Calculated properties

GGA-PBEsol run on hexagonal Mg₆CoSn₂ (P-62m), neutral interstitial Sn, 27-atom supercell, referenced to the pure elements (remark: doubtful) finished: ΔE_f = 0.68 eV
BEEF-vdW run on half-Heusler HfIrSb, Nb at the Hf position, sublattice concentration 1/16 (remark: doubtful: it includes the strain energy of another functional's geometry) finished: substitutional energy = 1.98 eV
r²SCAN+rVV10 run on rhombohedral Sc₄RhNi₂ (R-3m), neutral vacant Sc site (11-fold site), 28-atom supercell, referenced to the pure elements finished: ΔE_f = 1.92 eV
HSEsol+SOC run on chalcopyrite ZnSiP2 (I-42d), Se substituting for Si, 1 in 8 finished: calculated largest E_g near the Fermi energy = 0.513 eV, calculated E_gap (HOMO-LUMO) = 0.513 eV; vs expt.: undoped ZnSiP2 (chalcopyrite, I-42d): band gap = 2.07 eV
LDA run on monoclinic SnPtSSe₃ (Cm), atomically thin sheet, 1 ML (remark: doubtful) finished: E_vac − E_VBM = 5.85 eV
HSE run on monoclinic Hf₇TaC₆N₂ (Cm), neutral vacant Hf site (site 1 of 7), 48-atom supercell, referenced to the pure elements (remark: doubtful: it includes the strain energy of another functional's geometry) finished: ΔE_f = 6.21 eV
MACE-MPA-0 (machine-learned potential) run on orthorhombic V₂MoGe₆ (C222), (001) facet, 6.6 Å slab finished: specific surface energy = 1.07 J m-2
PBEsol+D3(BJ) run on CdSnO3 (R3c) finished: calculated electronic band gap = 0.71 eV; vs expt.: CdSnO3 (perovskite): band gap = 3.0 eV
HSE run on fergusonite lanthanum niobate, Ag at the Nb position, sublattice concentration 1/4 finished: calculated largest E_g near the Fermi energy = 2.614 eV, calculated E_gap (HOMO-LUMO) = 2.262 eV; vs expt.: LaNbO4 (C2/c): optical gap = 4.35 eV (from a fit that allows for excitons, at an unstated temperature, by diffuse reflectance, on a powder)
HSE12s run on BaZnGa (P63/mmc) finished: density of states within about 0.4 eV of the Fermi energy = 0.719 states/eV per atom
revTPSS run on TaRhNi4 (F-43m), neutral Rh-on-Ni antisite, 24-atom cell, from the pure elements (remark: doubtful: it includes the strain energy of another functional's geometry) finished: ΔE_f = 0.47 eV
HISS run on tetragonal Rb₂TiCl₄Br₂ (I4/mmm), (100) facet, 14.3 Å slab (remark: doubtful: it includes the strain energy of another functional's geometry) finished: specific surface energy = 0.08 J m-2